Calculated properties

| Formula | Space group | System | Method | Remark | Result | measured |
|---|---|---|---|---|---|---|
| Ga$_{4}$Br$_{7}$ | R-3m, rhombohedral | - | PET-MAD-S 1.6 (machine-learned potential) | - | V/N 32.3 Å^3/atom | - |
| α-LiAlO$_{2}$ | R-3m, rhombohedral | -0.75% biaxial strain in the (0001) plane | rigid-ion Morse (force field) | - | V/N 7.9 Å^3/atom | unstrained LiAlO2 (P41212): volume 10.52 Å³/atom (diffraction) |
| Ni$_{4}$Ag$_{5}$Sn$_{3}$ | P3m1, trigonal | at 6 GPa | GGA-PBEsol | - | volume change -4.080 % | - |
| TaSi$_{3}$Ge$_{4}$ | P-4m2, tetragonal | - | MACE-MPA-0 (machine-learned potential) | - | formation energy from the elements 0.30 eV atom⁻¹ | - |
| CdZnSSe | P3m1, trigonal | at 2 GPa | GGA-PBEsol | - | a-axis lattice constant 3.962 Å; cell parameter along the c axis 6.669 Å; density 5.291 g/cm^3; mean distance to the closest neighbouring atom 2.411 Å; shortest Cd–neighbor distance in the first coordination shell 2.478 Å; first-shell Cd bond distance (max.) 2.553 Å | - |
| corundum-type Cr$_{2}$O$_{3}$ | - | -2% biaxial strain in the (0001) plane | CHGNet 0.3.0 (machine-learned potential) | - | strain-induced change in total energy 6.678 meV/atom; average in-plane stress (tensile positive) -5.074 GPa | - |
| Ni$_{2}$TlS$_{2}$ | I4/mmm, tetragonal | - | GGA-PBEsol | - | formation energy from the elements -0.37 eV atom⁻¹ | - |
| SrYCo14Ni3 | R3m | - | GGA-PBE | - | net magnetization 1.20 μB/atom | - |
| GeHf3O8 | Pmmm | - | MACE-MPA-0 (machine-learned potential) | - | formation energy from the elements -3.16 eV atom⁻¹ | - |
| FePt$_{2}$Ni | P4/mmm, tetragonal | - | GGA-PBEsol | doubtful | electronic density of states near the Fermi level (within about 0.2 eV) 0.866 states/eV per atom | - |
| Te2MoO9 | Cmmm | - | GGA-PBE | doubtful: the gap is so narrow that the bands may be inverted | hole conductivity effective mass (directional harmonic mean) 1.624 m_e | - |
| Ge$_{4}$SSe$_{2}$Te | Pm, monoclinic | - | rev-vdW-DF2 | - | electron band mass 0.27 m_e | - |